Computed values

[DFT (LDA)] fluorite-type PtAl2 (remark: without LO-TO splitting): highest-frequency Γ mode without LO–TO splitting = 309 cm⁻¹
[r²SCAN+rVV10] Ga4PAsSb2 (Cm) (remark: doubtful: it includes the strain energy of another functional's geometry): formation energy = -0.30 eV per atom
[DFT (LDA)] K2TaSbO6 (Fm-3m) (remark: doubtful): hole effective mass (harmonic mean over directions) = 1.338 mₑ
[MACE-MPA-0 (machine-learned potential)] TaRuO4 (P2_1/c): bulk elastic modulus = 250 GPa
[PET-OMat-S (machine-learned potential)] HfMoN2 (Imm2): arithmetic mean of the Voigt and Reuss shear moduli = 154.4 GPa, isotropic Young's modulus in the Voigt–Reuss–Hill (VRH) scheme = 391.8 GPa, Voigt-Reuss-Hill Poisson ratio ν_VRH = 0.269, longitudinal wave velocity of the polycrystalline aggregate = 6.562 km s⁻¹, vt (polycrystal) = 3.691 km s⁻¹, Debye temperature derived from elastic moduli = 548.5 K
[DFT-HSE06] RuFeCS (Pmn2_1): largest atomic spin magnetic moment = 2.600 Bohr magnetons
[MACE-MPA-0 (machine-learned potential)] 24R-SiC, -2.4% biaxial strain in the (0001) plane: strain energy = 22.39 meV per atom, average in-plane normal stress (+ tensile, − compressive) = -14.73 GPa
[SevenNet-0 (machine-learned potential)] NiAs-type MoN, +4.5% biaxial strain in the (0001) plane: mean atomic volume = 10.7 Å3/atom [experiment: unstrained MoN (P63mc): volume = 10.01 Å³/atom (diffraction)]
[DFT-r2SCAN] Mg2SnSiO6 (R3), +1.5% biaxial strain in the (0001) plane (remark: doubtful): hole effective mass (harmonic mean over directions) = 2.373 mₑ
[DFT-HSE06] Ba3Zr2TiO9 (P4/mmm), +1% uniaxial strain along [110]: computed energy band gap = 3.24 eV
[DFT-PBE] ordered NaTa0.5Nb0.5O3 (R3): computed energy band gap = 2.72 eV
[DFT-r2SCAN] Zn4CI4 (I4/mmm): formation energy = 0.32 eV per atom
[rev-vdW-DF2] h-BN (P6_3/mmc): lattice parameter a = 2.511 Å, c = 6.564 Å, crystallographic density Dx = 2.299 g cm⁻³, mean NN distance = 1.450 Å [experiment: a = 2.504, c = 6.66 Å, density = 2.25 g/cm³ (graphite-like, crystal specific gravity)]
[optB88-vdW] HfTa2C3 (Immm): density of electronic states g(E) within roughly 0.2 eV on either side of the Fermi level = 0.277 states/eV per atom
[r²SCAN+D3(BJ)] Ag3AuCl4 (P-43m): computed Eg^dir = 1.021 eV
[DFT-PBE] In3Ga3As5Sb (Cm), +1.5% uniaxial strain along [010]: maximum distance from Sb to its first-shell neighbors = 2.812 Å, mean transverse normal strain = -0.376 %
[rSCAN] AuSb3 (P4/mmm): computed energy band gap = 0.00 eV
[DFT (LDA)] Al4As3PO16 (I-4): computed Eg^dir = 4.272 eV
[DFT-PBEsol] Y2GeSiO7 (C2/m), -2% uniaxial strain along [100]: maximum distance from Ge to its first-shell neighbors = 1.752 Å, mean transverse normal strain = 0.874 %
[DFT-PBEsol] Ag3Cl2Br (I4/mmm): hole effective mass (harmonic mean over directions) = 0.504 mₑ, arithmetic mean of the Voigt and Reuss shear moduli = 8.86 GPa, isotropic Young's modulus in the Voigt–Reuss–Hill (VRH) scheme = 25.22 GPa, C11 = 65.03 GPa, C12 = 54.17 GPa
[SevenNet-l3i5 (machine-learned potential)] CuGaO2 (R3m): mean atomic volume = 12.4 Å3/atom [experiment: CuGaO2 (R-3m): volume = 11.32 Å³/atom (diffraction)]
[DFT-PBE] KLiNb2O6 (R3m), +1.6% biaxial strain in the (0001) plane: mean atomic volume = 17.6 Å3/atom
[PBE+U] Hg2Fe2OF6 (Fd-3m): largest atomic spin magnetic moment = 3.840 Bohr magnetons
[DFT-HSE06] Sn3SSe3Te2, sheet: computed energy band gap = 0.56 eV
[PW91] Cs2AgGaCl6 (P-3m1), +2.4% uniaxial strain along [0001], other dimensions held (remark: doubtful): hole effective mass (harmonic mean over directions) = 4.467 mₑ
[PBE+D3(BJ)] AsSbSTe2 (R3m) (remark: without LO-TO splitting): highest-frequency Γ mode without LO–TO splitting = 213 cm⁻¹
[HSE06@PBE] K2NaCl3 (P-3m1), -2.4% biaxial strain in the (0001) plane: computed Eg^dir = 6.324 eV
[DFT-PBEsol] ordered MoSe1.5S0.5, freestanding sheet (remark: doubtful): conduction band minimum below the vacuum level = 4.07 eV
[PW91] cubic SrVO3 (Pm-3m), -0.5% biaxial strain in the (111) plane: density of electronic states g(E) within roughly 0.2 eV on either side of the Fermi level = 0.314 states/eV per atom, largest atomic spin magnetic moment = 0.000 Bohr magnetons
[DFT (LDA)] Ca2N (R-3m): formation energy = -1.22 eV per atom
[DFT-PBEsol] ordered PbHf0.5Ti0.5O3 (I4mm): lattice parameter a = 5.657 Å, c = 8.205 Å, crystallographic density Dx = 9.319 g cm⁻³, mean NN distance = 2.056 Å
[DFT-PBE] Fe3CoPd3Ni5 (Pmm2): formation energy = -0.06 eV per atom